[HSE06] tetragonal lithium indium gallium telluride Li₂InGaTe₄ (I4̄), 8 GPa: computed band gap = 2.38 eV
[N12] cubic NbO (niobium(II) oxide) (Pm3̄m), uniaxial strain ε = +0.5% along [111]: computed band gap = 0.00 eV [observed: unstrained NbO (Pm-3m): band gap 0 eV (a metal, no gap)]
[r²SCAN] orthorhombic intermetallic WRuCu₂ (Amm2): computed band gap = 0.00 eV
[r2SCAN+SOC] hexagonal intermetallic SrIr₃Ga₂ (P6/mmm): computed band gap = 0.00 eV
[HSE06] tetragonal Cs₂PoBrCl₅ (I4mm): computed band gap = 3.88 eV
[HSE06] cubic intermetallic Nb₆ReAl (Pm3̄): computed band gap = 0.00 eV
[HSE12] BaGaSi (P-6m2): computed band gap = 0.00 eV
[HSE06] cubic cadmium tin fluoride CdSnF₆ (Fm3̄m), fixed CaSnF₆ cell: computed band gap = 5.90 eV
[mBEEF] orthorhombic yttrium nickel tin germanide Y₂Ni₈SnGe (Immm): computed band gap = 0.00 eV
[LDA] tetragonal intermetallic LaCu₄Zn₂ (I4/mmm): computed band gap = 0.00 eV
[HSE06] Si5GeSn4 (R3m), at 2 GPa (remark: doubtful): computed band gap = 0.31 eV
[BEEF-vdW] tetragonal indium gallium arsenide InGaAs₂ (I4̄2d): computed band gap = 0.00 eV [observed: Ga0.5In0.5As (alloy, F-43m): band gap 0.72 eV (polycrystal, 300 K, direct, n = 5e16 to 2.5e18 cm-3, photoconductivity)]
[HSE06] orthorhombic TiSi₂C₃ (Imm2): computed band gap = 1.84 eV
[HSE06] Zn7S2Te5 (R3m): computed band gap = 1.31 eV
[PBEsol] rhombohedral lithium silver lead bromide LiAgPb₂Br₆ (R3), fixed LiAgPb₂Cl₆ cell: computed band gap = 2.56 eV
[revTPSS] tetragonal GaN (gallium mononitride) (P4₂/mnm): computed band gap = 1.79 eV [observed: GaN (wurtzite, P63mc): band gap 3.44 eV (300 K)]
[PBEsol] monoclinic MgHg₅Se₂Te₄ (Cm), 2 GPa: computed band gap = 0.00 eV
[DD-r2SCANH] tetragonal AgInTe₂ (silver indium ditelluride) (I4̄2m), (110) plane strained biaxially by -1%: computed band gap = 1.90 eV [observed: unstrained AgInTe2 (I-42d): band gap 1.0 eV]
[HSEsol] trigonal CdZn₃S₂Se₂ (P3m1): computed band gap = 2.26 eV
[evGW0@r2SCAN] cubic intermetallic MgZrIrGa (F4̄3m): computed band gap = 1.42 eV
[PBEsol] tetragonal intermetallic AgPd₅Al₄ (P4/mmm): computed band gap = 0.00 eV
[PBEsol+SOC] tetragonal intermetallic Co₃InAl₂ (P4/mmm): computed band gap = 0.00 eV
[HISS] tetragonal intermetallic V₄MoAl (P4/mmm): computed band gap = 0.00 eV
[WC] hexagonal YN (yttrium(III) nitride) (P6₃/mmc): computed band gap = 0.61 eV [observed: YN (Fm-3m): band gap 1.5 eV]
[HSE06] monoclinic BaRu₂S₄O₂ (C2) (remark: doubtful): computed band gap = 0.54 eV
[HSE06] triclinic BaCaGe₄O₁₀ (P1): computed band gap = 4.22 eV
[SCAN0] GeSiN2O (Cc), on the lattice of TiSiN2O: computed band gap = 5.57 eV
[PBEsol+SOC] MgPtCuIn (F-43m): computed band gap = 0.00 eV
[PBEsol] trigonal BaMoPO₆ (P312) (remark: not the ground state; doubtful: the gap is so narrow that the bands may be crossed or inverted): computed band gap = 0.08 eV
[HSE12] rhombohedral yttrium nickel germanide YNiGe₂ (R3̄m): computed band gap = 0.00 eV
[PBEsol] trigonal intermetallic Ti₃TaZn₂ (P3̄m1): computed band gap = 0.00 eV
[DD-PBE0] rhombohedral LaHBrI (R3m), fixed LaFBrI cell: computed band gap = 5.04 eV